Ni2FeO4 (Fd-3m, no. 227)
functional: DFT (r2SCAN)
G: 60 GPa
elastic modulus (E): 163 GPa

KNaTaWO6 (R-3m, no. 166)
functional: DFT (r2SCAN)
r2SCAN resistivity of a square wire of width 8 nm at 300 K: 42.1 uOhm cm

copper(I) telluride (Pmmn, no. 59), start: r²SCAN
functional: G0W0 from r2SCAN
G0W0 electron lifetime at 2 eV: 25.4 fs
G0W0 electron inelastic mean free path at 2 eV: 21.0 nm
G0W0 electron inelastic mean free path at 5 eV: 3.1 nm

Hf3Ti2SnB8 (P-6m2, no. 187)
functional: phonons alone in PBEsol, at 300 K, with spin-orbit coupling
phonon-limited electrical resistivity at 300 K including spin-orbit coupling: 10.60 uOhm cm
conduction-electron mean free path at 300 K with spin-orbit effects included: 25.4 nm

AlCr12Rh7O48 (R3)
functional: r2SCAN+U with independent particles and r2SCAN+U's gap, where absorption reaches 1 per μm
photon energy at which the absorption coefficient reaches 1 μm⁻¹: 1.20 eV

Ca4SbBr5 (Cmmm, no. 65)
functional: r2SCAN+rVV10
magnetic moment per atom: 0.00 μB/atom

Ba2LaAs2Cl (P-3m1, no. 164)
functional: hybrid DFT (HSE06)
highest Γ-point phonon frequency without LO–TO splitting (HSE06): 176 cm-1
band strength A of the most intense infrared absorption with the HSE06 hybrid functional: 1140 km/mol per formula unit
total IR intensity per unit volume (HSE06): 9.16 km/mol per Å³
HSE06 intensity of the strongest IR band as a share of the total IR intensity: 61 %
wavenumber of the most intense infrared band calculated with HSE06: 120 cm-1

La6(B3O9)(BO3)3 (Pm, no. 6)
functional: DFT (r2SCAN)
cell volume per atom: 13.1 Å3/atom
experimental value: La6(B3O9)(BO3)3 (Pnma): volume = 12.39 Å³/atom (296 K, diffraction)

Cr4C3N (Pmm2, no. 25)
functional: DFT (r2SCAN)
G: 282 GPa
elastic modulus (E): 674 GPa

In6Ga (Pbcm)
functional: r2SCAN, for the best-conducting or the mean polarisation
first plasmon energy E_p (best-conducting or mean polarisation): 11.34 eV

hafnium dibromide (P63/mmc, no. 194), temperature: 300
functional: r2SCAN+rVV10
κ_L along the highest-κ direction at 300 K (r2SCAN, BTE): 26.62 W/m-K
isotropic average of the lattice thermal conductivity tensor at 300 K without isotopic disorder (phonon Boltzmann equation, r2SCAN meta-GGA): 18.61 W/m-K
four-phonon contribution to the total scattering rate of heat-carrying phonons at 300 K (BTE, r2SCAN): 6.7 %
cutoff MFP giving half of the total lattice thermal conductivity at 300 K by the BTE with the r2SCAN meta-GGA: 84.2 nm
aa component of the lattice thermal conductivity tensor at 300 K (BTE with r2SCAN force constants): 26.62 W/m-K
BTE-calculated b-direction phonon thermal conductivity κ_ph at 300 K in r2SCAN: 26.62 W/m-K

SrIr2P2 (P3221, no. 154)
functional: DFT (r2SCAN)
cell volume per atom: 18.6 Å3/atom

Ga3O3N (R-3m), temperature: 300
functional: Boltzmann equation in PET-MAD, on a structure that the potential relaxed and DFT didn't
direction-averaged lattice thermal conductivity at 300 K from the phonon BTE with a machine-learning interatomic potential: 14.94 W/m-K
lattice thermal conductivity along the most conductive direction at 300 K from the Boltzmann transport equation with a machine-learned potential: 16.81 W/m-K
smallest eigenvalue of κ_lat (ML potential, phonon BTE, T = 300 K): 14.01 W/m-K
max/min LTC anisotropy at 300 K (MLIP-BTE): 1.20
mean phonon thermal conductivity κ_ph at 300 K for isotopically pure material (Boltzmann transport, machine-learned force field): 15.14 W/m-K
average fractional linewidth Γ/ω at T = 300 K from the phonon BTE with an ML potential: 1.96 %

GaAlSi2As2 (P3m1, no. 156), temperature: 300
functional: DFT (r2SCAN)
c-axis κ_lat at 300 K from first-principles Boltzmann transport (r²SCAN): 34.24 W/m-K

fluorite-type CoSi2 (Fm-3m), spin-orbit: if heavy
functional: DFT (r2SCAN)
minimum over directions of the phonon-limited resistivity ρ at 300 K (r2SCAN, with SOC correction if any): 9.02 uOhm cm
resistivity along the most resistive direction divided by that along the least resistive (r²SCAN, any spin-orbit correction included): 1.00
electrical resistivity due to phonon scattering at 77 K in the Ziman approximation, using r2SCAN with any correction for spin-orbit interaction: 0.74 uOhm cm
r2SCAN phonon-limited temperature coefficient of resistivity α at 300 K with any correction for spin-orbit coupling: 0.419 % per K
r2SCAN Drude scattering time τ of electrons at 300 K, including any SOC correction: 12.6 fs
r2SCAN plasma energy including any spin-orbit correction: 6.55 eV

Ge4Se3S (P-1, no. 2)
functional: r2SCAN+D4 with independent particles and HSE06's gap
variation of the optical absorption onset with polarisation: 0.63 eV
photovoltaic efficiency limit for an absorber thickness of 500 nm: 21.3 %
independent-particle electronic dielectric constant: 11.48
α at λ = 589 nm: 5.28 per μm

KLuMg6Se4S4 (P-3m1)
functional: DFT (r2SCAN)
magnetic moment per atom: 0.00 μB/atom

Ba2NiO3 (Immm, no. 71)
functional: r2SCAN+U
bulk modulus K: 87 GPa

zinc tin phosphide (P-4m2, no. 115)
functional: DFT (r2SCAN)
cell volume per atom: 22.6 Å3/atom

(112)-oriented magnesium germanium nitride surface (P-4m2, no. 115)
functional: r2SCAN+rVV10
ionization potential: 5.36 eV

BaTi2O3F4 (Fmm2)
functional: r2SCANh
optical permittivity ε_opt: 3.34
wavenumber of the lowest optical phonon at the Γ point: 85 cm-1
highest zone-centre phonon wavenumber with the longitudinal-optical (LO) correction: 920 cm-1

nitrogen trifluoride (R3m, no. 160)
functional: HSE06+D3
computed minimum direct band gap: 9.32 eV
D_calc: 1.67 g/cc
decomposition energy (negative if stable): -474 meV/atom

Mo6IrGe (Pm-3), (111) surface
functional: DFT (r2SCAN)
WF: 4.37 eV

TiSnF6 (P1)
functional: DD-r2SCANH with spin-orbit coupling
energy by which the lowest direct gap exceeds the band gap with the DD-r2SCANH functional: 0.00 eV